Calculated properties

orthorhombic Ag2MgGeS2Te2 [Fmm2] / r2SCAN+SOC / volume 27 Å³ per atom
tetragonal ordered Mg0.5Cd0.5SiP2 [I-4] / PET-OMAD-S (machine-learned potential) (remark: without LO-TO splitting) / highest zone-center phonon frequency 475 cm⁻¹
monoclinic TlAuI2 [C2/m], +1% [001] uniaxial strain, lateral dimensions fixed / DFT-r2SCAN (remark: without LO-TO splitting) / highest zone-center phonon frequency 198 cm⁻¹
pyrophyllite dehydroxylate (Al2Si4O11) / HSE06+D3(BJ) / volume 13 Å³ per atom [measured: volume = 13.06 Å³/atom (diffraction)]
rhombohedral LiAlC2O6 [R-3] / PET-OMat-S (machine-learned potential) / shear modulus (Hill average) 48.28 GPa / Young's modulus (Hill average) 119.6 GPa / elastic constant C11 233.1 GPa / elastic constant C12 40.71 GPa / elastic constant C13 16.50 GPa / elastic constant C33 117.4 GPa
rhombohedral ordered Ga0.2Al0.8As0.2Sb0.8 [R3m], under biaxial strain of +3% in the (0001) plane / DFT-PBEsol / lowest optical phonon at the zone centre (negative if imaginary) 36.69 cm⁻¹
tetragonal BeCu2I4 [I-42m] / DFT-r2SCAN (remark: without LO-TO splitting) / highest zone-center phonon frequency 414 cm⁻¹
tetragonal GeSi5 [I-4m2], under uniaxial strain of -2% in the [110] direction / DFT-r2SCAN / volume 20 Å³ per atom